Task: estimate the r2SCAN with semicore states result for a Ga atom (bonded to 4 O at 1.84 to 1.88 Å) in amorphous-phase InGaZnO4 (pristine structure from quench run 3) (remark: such values missed their lab check; a learned potential made the glass).
Answer: quadrupole coupling C_Q of ⁷¹Ga -16.2 MHz

Q: What does r2SCAN+rVV10 give for the reaction Si-H + H2O → Si-OH + H2 of one molecule with one Si-H bond in hydrogenated amorphous silicon carbonitride (SiCN:H) with 21% H (modelled as Si46N32C26H28) (at one 1.49 Å bond picked for a low transition state and for a low product, with the attacked Si bonded to 1 H and 3 N, and the leaving H to 1 Si, with the molecule beside it, before it reacts) (remark: the glass is a bond-switching model)?
A: The Bader charge of the attacked Si is 2.97 e, the Bader charge of the leaving H is -0.67 e, the Bader charge of the molecule's O is -1.26 e and the Bader charge of the transferred H is 0.62 e.

Q: What does rev-vdW-DF2 give for H in place of one Ni atom 1.7 Å below the Ni/Si-terminated NiSi(111) surface (axes b < a < c, H sits at the side of the vacancy, whose formation is included)?
A: The height of H above the clean surface's top atoms is -0.88 Å, the displacement of H from the lattice site is 1.42 Å, the distance from H to the nearest Ni is 1.61 Å, the distance from H to the nearest Si is 1.76 Å, the Bader charge of H is -0.41 e and the largest displacement of a host atom is 0.29 Å.

Q: What does hybrid DFT (HSE06) give for the Σ51 (117)[1-10] symmetric tilt grain boundary in diamond-cubic C (remark: from thin grains and few k-points, so it can be tenths of an eV off; a lower structure may exist; the cell has a built-in field)?
A: The computed band gap is 5.03 eV, the highest occupied level relative to the bulk valence band maximum is -0.38 eV and the lowest empty level relative to the bulk conduction band minimum is -0.72 eV.

Q: What does DFT (r2SCAN) give for a (100)-oriented FCC Cu surface with one O atom adsorbed at the same site in every primitive surface cell (1×1 surface unit cell) (remark: not checked against measurements; the layer's order was imposed; the layer has no moiré or disorder to scatter from)?
A: The fraction of electrons reflected into another band is 0.00.

Task: estimate the RPBE result for NiAl (Pm-3m) (compressive loading in the [110] direction, uniaxial stress state).
Answer: true compressive stress (at 0.8% compressive strain) 1.46 GPa, true compressive stress (at 2% compressive strain) 3.56 GPa, true compressive stress (at 4% compressive strain) 6.77 GPa, true compressive stress (at 6% compressive strain) 9.59 GPa, true compressive stress (at 8% compressive strain) 11.8 GPa and true compressive stress (at 10% compressive strain) 13.3 GPa

Task: estimate the r2SCAN+rVV10//rev-vdW-DF2 result for the cyclo[CH(SiH3)CHCHCHCH](a) → cyclo[CH(SiH2)CHCHCHCH](a) + H(a) step on a NiSi2(111) slab with Si termination (remark: not checked against measurements).
Answer: reaction energy (each species adsorbed separately) -0.70 eV

Q: What does rev-vdW-DF2 give for Ir* on Ir(211) in the presence of 16.4 preadsorbed B* per nm² (slab area 1.09 × 10⁻¹⁴ cm² per cell) (remark: the surface itself rearranges; an adsorbed state may be short-lived)?
A: The net Bader charge on the adsorbate is -0.25 e, the work function change on adsorption is -0.08 eV and the highest harmonic wavenumber of the adsorbate is 161 cm-1.

Task: estimate the hybrid DFT (HSE06) result for V_Si in sinoite (Si2N2O) (spin-polarized, total moment 0 μB at charge state -2 and 1 μB at charge state -3, not the lowest-energy structure but a metastable one at charge state -3) (remark: a lower electronic state was found; such energies were too low in their lab check).
Answer: vertical photoionization energy (electron release from charge -3) 5.11 eV and vertical emission energy if radiative (hole capture at charge -3) 1.48 eV

Task: estimate the rev-vdW-DF2 result for the band of the wag of SiH2 bonded to I and N (one mode per cell) at the reacting site after the step N-H* + SiH2I2 → N-SiH2I* + HI on β-Si3N4(0001) with surface densities of 6.0 nm⁻² for NH2 and 6.0 nm⁻² for NH (computational cell 1.5 nm² in area) (remark: not checked against measurements; the product may have lower forms).
Answer: infrared intensity (per cell, field normal to the surface) 27 km/mol

Task: estimate the rev-vdW-DF2 result for isolated Sr atom on a suspended pristine 1H-TaS2 monolayer (remark: not checked against measurements).
Answer: barrier to pass through the sheet from where it lands 6.52 eV

Task: estimate the scalar-relativistic MP2 result for the isolated neutral Kr–La diatomic system (lowest state identified, atoms colliding head-on, vs. initial relative kinetic energy) (remark: not checked against measurements; less sure, as one determinant describes the pair poorly).
Answer: distance of closest approach (at 3 eV) 2.314 Å

Task: estimate the PBEsol (partly with r2SCAN force constants) + T-matrix and Boltzmann transport result for B on Si's site in diamond cubic Si (Fd-3m) (charge -1, no free-carrier scattering) (remark: the same calculation in r2SCAN missed its lab check on dopants that give free carriers).
Answer: threshold defect concentration (lowering the lattice thermal conductivity at 300 K by 10%) 4.1e+19 cm⁻³ and threshold defect concentration (lowering the lattice thermal conductivity at 300 K by 50%) 8.9e+20 cm⁻³

Task: estimate the PBE0-D3(BJ)//ωB97X-D3(BJ) result for the dissociative (e,2e) ionization of gas-phase Sn(NH2) to Sn⁺ and neutral NH2 (remark: not checked against measurements).
Answer: thermochemical threshold energy at 0 K 10.13 eV

Q: What does transition-state theory with Eckart tunneling on r2SCAN-D4//ωB97X-D3(BJ) give for the gas-phase reaction HfCp2Cl2 + SiH(OSiH3)3 → Hf(Si(OSiH3)3)Cp2Cl + HCl (second reactant: a molecular model of a hydride; surface modeled: silica) (remark: not checked against measurements)?
A: The log10 of the rate constant in cm³ molecule⁻¹ s⁻¹ (100 °C, high-pressure limit) is -42.9, the log10 of the rate constant in cm³ molecule⁻¹ s⁻¹ (200 °C, high-pressure limit) is -37.4, the log10 of the rate constant in cm³ molecule⁻¹ s⁻¹ (300 °C, high-pressure limit) is -33.7 and the log10 of the rate constant in cm³ molecule⁻¹ s⁻¹ (400 °C, high-pressure limit) is -31.1.

Q: What does scalar-relativistic r2SCAN give for the isolated neutral As–Tc diatomic system (pair energy minus the sum of the isolated-atom energies, lowest state found) (remark: not checked against measurements; r2SCAN's free Tc atom has a configuration that isn't the lowest in CCSD(T))?
A: The interaction energy (1 Å apart) is 160.9 eV, the interaction energy (1.1 Å apart) is 102.5 eV, the interaction energy (1.2 Å apart) is 64.87 eV, the interaction energy (1.3 Å apart) is 40.75 eV, the interaction energy (1.4 Å apart) is 24.55 eV and the interaction energy (1.5 Å apart) is 14.06 eV.

Q: What does PBE0-D3(BJ)//ωB97X-D3(BJ) give for the gas-phase reaction e + RuHCl → RuH + Cl⁺ + 2e (remark: not checked against measurements; a ground state's spin is unsure)?
A: The thermochemical threshold energy at 0 K is 16.46 eV.

Q: What does r2SCAN with half a core hole give for an O atom (of a hydroxyl; neighbours Zn at 2.02 Å (which has 5 O), Zn at 2.03 Å (4 O), In at 2.45 Å (6 O); H at 0.973 Å; 0.97 Å from the defect) at interstitial H (charge +1; as a hydroxyl; nearest metals Zn at 2.4 Å, In at 2.5 Å, Zn at 2.5 Å, In at 2.6 Å and In at 2.6 Å) in amorphous 4:2:3 indium-gallium-zinc oxide (smeared by 1 eV, energy axis anchored to the peak position measured for ZnO) (remark: such values missed their lab check; a learned potential made the glass)?
A: The onset of the O K-edge absorption (where the cross-section reaches 0.25 Mb) is 533.61 eV, the centroid of the O K-edge absorption (over 528 to 548 eV) is 539.93 eV, the peak energy of the O K-edge absorption (1st of 2 peaks) is 536.0 eV and the peak energy of the O K-edge absorption (2nd of 2 peaks) is 538.0 eV.

Q: What does rev-vdW-DF2 give for H2 adsorbed on Mo(110) precovered with 10.7 H per nm² (1.12 nm² cell) (remark: it may split as it lands)?
A: The net Bader charge on the adsorbate is -0.12 e, the work function change on adsorption is -0.13 eV and the highest harmonic wavenumber of the adsorbate is 2801 cm-1.

Q: What does hybrid DFT (HSE06) give for Hf migration by the vacancy mechanism in monoclinic ZrO2 (P21/c) (path: the lowest for long-range travel along one line, on Zr's site, paired with a vacancy of Zr, charge -4) (remark: not checked against measurements)?
A: The migration barrier is 2.97 eV.

Q: What does r2SCAN on HSE06 geometries give for N_O in rutile SnO2 (P4_2/mnm) (charge +2, spin 1/2, about C1 symmetry, nucleus: Sn with 5 O at 2.02 to 2.06 Å and 1 N at 2.25 Å, 2.25 Å from the atom with the most spin) (remark: this charge is never the stable one; the isotropic part lacks core polarization)?
A: The isotropic ¹¹⁹Sn hyperfine coupling a is 197 MHz and the axial ¹¹⁹Sn hyperfine coupling b (A∥ = a + 2b) is 6.26 MHz.

Q: What does PBEsol on r2SCAN+rVV10 geometries give for a substrate-free Hf0.5Zr0.5O2 film 6 cation layers thick, cut parallel to the (110) plane of the tetragonal P42/nmc crystal (alternating Hf/Zr planes, 2 Cl substituting for each of 1 O per 26 Å² per side, indexed to a 3.6 × 3.6 × 5.2 Å cell) (remark: not checked against measurements)?
A: The energy of the crystal that it was cut from relative to the bulk monoclinic (P21/c) phase is 106.6 meV per cation.

Q: What does PBEsol ΔSCF on r2SCAN geometries give for O on Se's site next to P on Se's site in 2H-WSe2 (P63/mmc) (2H polytype, at the measured lattice, charge -1, atom: P with 3 W at 2.44 Å and 1 O at 2.81 Å, part of the defect) (remark: such values missed their lab check, which had only other elements)?
A: The core-level P 2p binding-energy shift (relative to P on Se's site at charge -1) is 0.04 eV.

Q: What does ωB97M-V//ωB97X-D3(BJ) give for gaseous Ta(SH) (name: (sulfanyl)tantalum) (remark: a ground state's spin is unsure)?
A: The electronic energy of the quintet relative to the triplet is 0.30 eV.

Task: estimate the DFT (r2SCAN) result for Be_C in 4H-SiC (P6_3mc) (at the k site of the C sublattice, magnetization 0 μB (charge state +2) and 1 μB (charge state +1), metastable geometry in charge state +1) (remark: it has rearranged away from the named sites; one charge is never the lowest (negative U)).
Answer: mass-weighted displacement ΔQ between the charge states (+2/+1) 1.63 amu^½ Å and largest displacement of an atom between the charge states (+2/+1) 0.18 Å

Task: estimate the r2SCAN-D4//ωB97X-D3(BJ) result for gaseous RhO(OH) (name: hydroxooxorhodium) (remark: not checked against measurements; an electronic state is unsure).
Answer: anion vertical detachment energy 2.43 eV

Q: What does r2SCAN+rVV10 give for the reaction O-H* + MoO2Br2 → O-MoOBr2(OH)* on amorphous Al2O3 with 7.2 OH per nm² (1.11 nm² cell) (remark: this method missed its lab check on barriers; one patch of a glass that a learned potential made; the slab has a lower form)?
A: The transition-state energy (relative to the separated reactants) is -0.71 eV.

Task: estimate the r2SCAN+rVV10 result for the reaction 1/2 N2(g) → N(surface) on clean p(2×2)-reconstructed Ge(100) surface with asymmetric (buckled) dimers after uptake of 1.6 N atoms/nm² (periodic surface cell, 1.28 nm² in area) (remark: this method missed its lab check on metals; a rebuilt layer, which a real surface needn't reach).
Answer: mean reaction energy (from zero up to this coverage) 0.20 eV

Q: What does DFT (r2SCAN) give for LiNi2Sn (Fm-3m) (remark: the lattice has imaginary phonons at 295 K in one or more functionals)?
A: The lattice constant a is 5.943 Å.
As measured, it has a = 5.963 Å (diffraction).

Q: What does a collision-limit estimate on ωB97M(2)//PBE0-D3(BJ) give for the gas-phase reaction AsMe2(NH2) → AsMe2 + NH2 (remark: not checked against measurements)?
A: The log10 of an upper bound on the high-pressure rate constant in s⁻¹ (200 °C) is -14.6, the log10 of an upper bound on the high-pressure rate constant in s⁻¹ (300 °C) is -9.0 and the log10 of an upper bound on the high-pressure rate constant in s⁻¹ (400 °C) is -5.0.

Task: estimate the ωB97X-D3(BJ) result for gaseous ReO3(OH)⁺ (doublet, cation of: hydroxotrioxorhenium).
Answer: Hirshfeld charge on the Re atom 1.14 e, least positive Hirshfeld charge on one lone O on the central Re -0.13 e, most positive Hirshfeld charge on one lone O on the central Re 0.00 e, Hirshfeld charge on the hydroxo ligand 0.09 e, Hirshfeld spin population on the Re atom -0.07 and lowest Hirshfeld spin population on one lone O on the central Re 0.04

Q: What does HSE06 on r2SCAN geometries give for an O atom (bonded to 2 In and 2 Zn; 2.85 Å from the defect) at interstitial H (charge +1; as a hydroxyl; nearest metals In at 2.3 Å, Zn at 2.5 Å, In at 2.6 Å, Zn at 3.0 Å and In at 3.1 Å) in amorphous 2:1:3 indium-gallium-zinc oxide (remark: such values missed their lab check; a learned potential made the glass)?
A: The quadrupole coupling C_Q of ¹⁷O is -2.62 MHz.